First-principles data

According to EAM (force field), hexagonal close-packed aluminium has a ΔE vs. FCC of 27.79 meV/atom.
According to WC, Pt2Ni2GeSi3 (Pm) has a D(E) averaged from about 0.2 eV below to about 0.2 eV above E_F of 0.354 states/eV per atom.
At the LDA level, ordered Sn0.5Ge0.5S (Pmc2_1, No. 26) (remark: doubtful: it includes the strain energy of another functional's geometry) shows a formation energy per atom of -0.44 eV/atom.
According to PET-MAD-S 1.6 (machine-learned potential), SnGe5N8 (Pm) has a bulk elastic modulus of 157 GPa.
At the PBE level, MgZn2S3 (magnesium zinc sulfide) (P3m1, No. 156) shows a formation energy per atom of -1.01 eV/atom.
According to PBE0, orthorhombic potassium niobium oxide (biaxially strained by -2.25% in the (100) plane) (remark: doubtful: it includes the strain energy of another functional's geometry) has an E(ε) − E(0) of 18.20 meV/atom.
As measured, W0.5Mo0.5Se2 (monolayer, P63/mmc) has an optical gap of 1.57 eV (monolayer, 300 K, photoluminescence). According to PBE0@PBE, ordered W0.5Mo0.5Se2 (P-6m2, No. 187) has a calculated bandgap of 1.86 eV.
At the PBEsol level, ZrTiCr2N4 (zirconium titanium chromium nitride) (P2/m, No. 10) shows a ⟨d⟩ from the Zr site to its 6 NNs of 2.193 Å.
Experimentally, LiNbO3 (R3c) has a volume of 10.55 Å³/atom (diffraction). According to AM05, ferroelectric LN has a cell volume per atom of 10.6 A^3/atom.
As measured, AlGaO3 (alloy, R-3c) has a band gap of 6.45 eV (film, XPS energy-loss onset). At the HSE06@PBE level, monoclinic AlGaO3 shows a calculated bandgap of 5.16 eV.
In the lab, CsN3 (I4/mcm) shows a highest zone-centre phonon of 2022 cm⁻¹ (azide antisymmetric stretch (nu3), infrared active). According to PET-OMAD-S (machine-learned potential), caesium azide (P4/mmm, No. 123) (remark: without LO-TO splitting) has a highest phonon wavenumber at q = 0 (without LO–TO splitting) of 2108 cm⁻¹.
At the HSE06@PBE level, HfWO5 (hafnium tungsten oxide) (Pmn2_1, No. 31) (-3.6% uniaxial deformation along [100], cell otherwise fixed) shows a calculated E_g (direct) of 2.647 eV.
At the PBE+D3(BJ) level, WReSnSe6 (tungsten rhenium tin selenide) (Cm, No. 8) shows a D(E) averaged from about 0.2 eV below to about 0.2 eV above E_F of 0.340 states/eV per atom.
At the r²SCAN level, Ge2Si5C5 (Cm, No. 8) (P = 4 GPa) (remark: doubtful: the cells may differ in a second way, such as a distortion that only some of them made, so their differences needn't come from the stated change) shows a cell volume per atom of 12.7 A^3/atom.
At the r²SCAN level, Ta6AlSi (tantalum aluminum silicide) (Pm-3, No. 200) (remark: doubtful: it includes the strain energy of another functional's geometry) shows a formation energy per atom of -0.21 eV/atom.
According to PBE, BiLi2AsO6 (R3, No. 146) has a conduction-band effective mass of 0.47 m0.
At the PBEsol level, WTeMo2O12 (P4) (-1.5% biaxial strain in the (100) plane) (remark: doubtful) shows a conduction-band effective mass of 0.22 m0.
At the PBEsol level, Ta2RuAlPb4O12 (I4/mmm, No. 139) shows a cell volume per atom of 12.4 A^3/atom.
At the SevenNet-l3i5 (machine-learned potential) level, ordered Mg0.5Zn0.5Se (P3m1, No. 156) (+2.25% uniaxial deformation along [0001], cell otherwise fixed) shows an E(ε) − E(0) of 3.515 meV/atom and a uniaxial normal stress (compression negative) of 1.954 GPa.
At the r²SCAN level, CSiO4 (C222_1, No. 20) shows a formation energy per atom of -1.95 eV/atom.
At the PW91 level, Co3NiSi8 (Cmmm) shows a D(E) averaged from about 0.4 eV below to about 0.4 eV above E_F of 0.283 states/eV per atom.
As measured, GeO2 (P42/mnm) at ambient pressure has a volume of 9.21 Å³/atom (diffraction). According to PET-OMat-S (machine-learned potential), pyrite-type germanium oxide (P = 8 GPa) has a cell volume per atom of 8.7 A^3/atom.
According to PBEsol, ScTlMo2O8 (scandium thallium molybdenum oxide) (P-3m1, No. 164) (ε_[0001] = -2.4%, uniaxial) (remark: doubtful) has a conduction-band effective mass of 1.30 m0.
According to PBE, Cu3Ni (Pm-3m) has a D(E) averaged from about 0.2 eV below to about 0.2 eV above E_F of 0.526 states/eV per atom.
At the PBE+D3(BJ) level, ordered GeS1.75Se0.25 (P3m1, No. 156) shows a cell volume per atom of 19.7 A^3/atom.
At the HSE06 level, CdHgSSe (R3m) (-3% biaxial strain in the (0001) plane) shows a calculated E_g (direct) of 0.761 eV.
According to r²SCAN, MgGe3O4 (Amm2, No. 38) has a directionally averaged hole effective mass (harmonic mean) of 1.365 m0.
According to PET-MAD-S 1.6 (machine-learned potential), a sheet of HfTe2 has a mean 2D Young's modulus of 46.30 N/m.
At the PET-OMAD-S (machine-learned potential) level, Al8PAs7 (Pm) shows a lowest zone-center optical phonon frequency (negative if imaginary) of 56.30 cm⁻¹.
According to PBEsol, a freestanding sheet of LiO4Br has an ionization potential of 8.30 eV.
According to mBJ, GaInAsSb (Pmm2, No. 25) (P = 3 GPa) has a calculated E_g (direct) of 0.322 eV.
At the PBE level, In3Ga4AlN8 (indium gallium aluminum nitride) (Pm, No. 6) shows a directionally averaged hole effective mass (harmonic mean) of 0.227 m0.